{"compound": "MoV2S6", "space_group": "No. 148", "system": "on the lattice of MoSn2S6", "method": "r2SCAN+rVV10", "magnetic moment [μB per atom]": 0.44}
{"compound": "In2GaN3", "space_group": "P-3m1", "system": "-1.5% uniaxial strain along [0001]", "method": "PBEsol0", "computed smallest direct gap [eV]": 2.473}
{"compound": "YCu3B2", "space_group": "No. 191", "method": "r²SCAN", "density of states within about 0.2 eV of the Fermi level [states/eV per atom]": 0.466, "Drude plasma energy (mean over directions) [eV]": 6.216, "Drude plasma energy (in the basal plane) [eV]": 5.732, "Drude plasma energy (along c) [eV]": 7.086, "resistivity times mean free path, ρλ (mean over directions) [10⁻¹⁶ Ω m²]": 8.411, "resistivity times mean free path, ρλ (in the basal plane) [10⁻¹⁶ Ω m²]": 9.188}
{"compound": "LaLu2Zn", "space_group": "No. 99", "system": "on the lattice of LaSc2Zn", "method": "r²SCAN", "resistivity times mean free path, ρλ (in the basal plane) [10⁻¹⁶ Ω m²]": 13.99, "resistivity times mean free path, ρλ (along c) [10⁻¹⁶ Ω m²]": 27.58}
{"compound": "GeSi5N8", "space_group": "No. 216", "system": "at 6 GPa", "method": "evGW0@r2SCAN", "computed smallest direct gap [eV]": 5.281}
{"compound": "NbIr3", "space_group": "No. 221", "system": "+1% uniaxial strain along [110]", "method": "LDA", "volume [Å³ per atom]": 14.5, "measured": "unstrained NbIr3 (Pm-3m): volume 14.75 Å³/atom (diffraction)"}
{"compound": "Sn5HgSe6", "space_group": "No. 12", "method": "SCAN+rVV10", "remark": "doubtful: it includes the strain energy of another functional's geometry", "formation energy [eV per atom]": -0.32}
{"compound": "Ga7P3As4", "space_group": "No. 160", "method": "PET-OMAD-S (machine-learned potential)", "elastic constant C44 [GPa]": 35.12, "Poisson's ratio (Hill average)": 0.259, "Vickers hardness (empirical estimate) [GPa]": 6.064, "longitudinal speed of sound in a polycrystal [km/s]": 5.048, "transverse speed of sound in a polycrystal [km/s]": 2.879, "elastic Debye temperature [K]": 342.2}